According to r²SCAN, CsIn4Cl5 in I4/m, no. 87 has a calculated energy band gap of 2.41 eV.

At the TM level, Ge2Si in Imm2 (-4.5% uniaxial strain along [001], other dimensions held) (remark: doubtful: the cell isn't fully relaxed) shows an E_strain of 18.45 meV/atom and a σ_uniaxial (tensile > 0) of -6.000 GPa.

At the SevenNet-l3i5 (machine-learned potential) level, Li2BaSrSb2 in P-3m1, no. 164 shows a lowest q = 0 optical phonon frequency ν_opt (minus sign if imaginary) of 58.52 1/cm.

According to MS-PBEl, Rb2Cd2F4BrCl in I4mm, no. 107 (remark: doubtful) has a hole effective mass (harmonic mean over directions) of 3.176 m0.

According to PBEsol, PdCuBiO in P4/nmm, no. 129 has a density of electronic states g(E) within roughly 0.2 eV on either side of the Fermi level of 0.461 states/eV per atom, an elastic tensor component C11 of 134.9 GPa, an elastic tensor component C12 of 96.86 GPa, an elastic tensor component C13 of 18.36 GPa, an elastic tensor component C33 of 34.54 GPa and an elastic tensor component C44 of -2.14 GPa.

At the LDA level, Ca2IrCuC in P4/mmm, no. 123 (remark: doubtful: it includes the strain energy of another functional's geometry) shows a ΔE_f of -0.11 eV/atom.

At the PBEsol level, Nb4AuSiC2 in P-6m2, no. 187 shows an elastic tensor component C33 of 311.6 GPa, an elastic tensor component C44 of 108.7 GPa, a Poisson's ratio (Hill) of 0.324, a longitudinal sound velocity v_l (polycrystalline) of 6.038 km/s, a transverse sound velocity v_t of the polycrystalline aggregate of 3.083 km/s and a θ_D from elastic constants of 424.9 K.

According to r²SCAN, GaAl3Sb3As in Pmm2, no. 25 (+1.5% biaxial strain in the (100) plane) has a lowest q = 0 optical phonon frequency ν_opt (minus sign if imaginary) of 65.91 1/cm.

According to r²SCAN, ordered Ge0.75Sn0.25 in R-3m, no. 166 has a crystal density of 5.409 g/cm³, a mean nearest-neighbour (NN) spacing of 2.494 angstrom, a cell parameter a of 4.179 angstrom, a unit cell dimension c of 40.99 angstrom and a mean Sn-site bond distance (CN = 4) of 2.656 angstrom.

According to r²SCAN, InGa3As2Sb2 in R3m, no. 160 (+3% biaxial strain in the (11-20) plane, other dimensions held) has an E_strain of 19.66 meV/atom and an avg. in-plane stress (+ = tension) of 3.609 GPa.

At the PBEsol level, CaPd2SiAs in I4mm shows an atomic volume of 17.6 A^3/atom.

At the OFR2 level, Bi2O2Se in I4/mmm (at 10 GPa) shows an atomic volume of 16.7 A^3/atom. Experiment gives Bi2O2Se (I4/mmm) at ambient pressure a volume of 18.49 Å³/atom (diffraction).

At the HSEsol level, TiTa2CN2 in P-3m1 shows an atomic volume of 10.1 A^3/atom.

At the PBEsol level, Ta2PdAu3 in P4mm, no. 99 (remark: doubtful: the cell is unstable against strain in DFT) shows an elastic tensor component C11 of 197.5 GPa, an elastic tensor component C12 of 272.8 GPa, an elastic tensor component C13 of 175.8 GPa, an elastic tensor component C33 of 347.9 GPa and an elastic tensor component C44 of 95.90 GPa.

According to optPBE-vdW, Zr2ZnSi in P4/mmm, no. 123 has a ΔE_f of -0.35 eV/atom.

At the PBEsol level, Cd3Hg2STe4 in R3m shows a lowest q = 0 optical phonon frequency ν_opt (minus sign if imaginary) of 16.39 1/cm.

At the PBEsol level, Pd5ZnAs in P4/mmm (on the lattice of Pd5ZnP) (remark: without LO-TO splitting) shows a maximum zone-center phonon frequency (no LO-TO splitting) of 276 1/cm.

At the PBEsol level, Cu2CdGeTe4 in I-42m shows a ΔE_f of -0.14 eV/atom.

At the PBEsol level, Ga6AlAsSb6 in Imm2 shows an atomic volume of 27.7 A^3/atom.

According to PET-MAD-S 1.6 (machine-learned potential), PbCd3SeTe3 in Pmm2, no. 25 has a ΔE_f of -0.54 eV/atom.

At the DD-r2SCANH level, ordered Mg0.4Cd0.6Se in I-4m2, no. 119 (+1% biaxial strain in the (001) plane) shows a calculated energy band gap of 2.80 eV.

At the HSE06 level, bcc Na (-0.75% biaxial strain in the (111) plane) (remark: doubtful: the k-mesh, or the interpolation on it, may be too coarse) shows an atomic volume of 37.1 A^3/atom. Measurements on unstrained Na (Im-3m) find a volume of 37.98 Å³/atom (78 K, diffraction).

According to r²SCAN, Ba2AuO2Cl in R-3m, no. 166 (-1% biaxial strain in the (11-20) plane) (remark: without LO-TO splitting) has a maximum zone-center phonon frequency (no LO-TO splitting) of 591 1/cm.

According to HSE06, chalcopyrite InGaP2 in I-42d has a calculated energy band gap of 2.00 eV. Experiment gives Ga0.5In0.5P (alloy, F-43m) a band gap of 1.9 eV (298 K, direct, random alloy (disordered Ga/In)).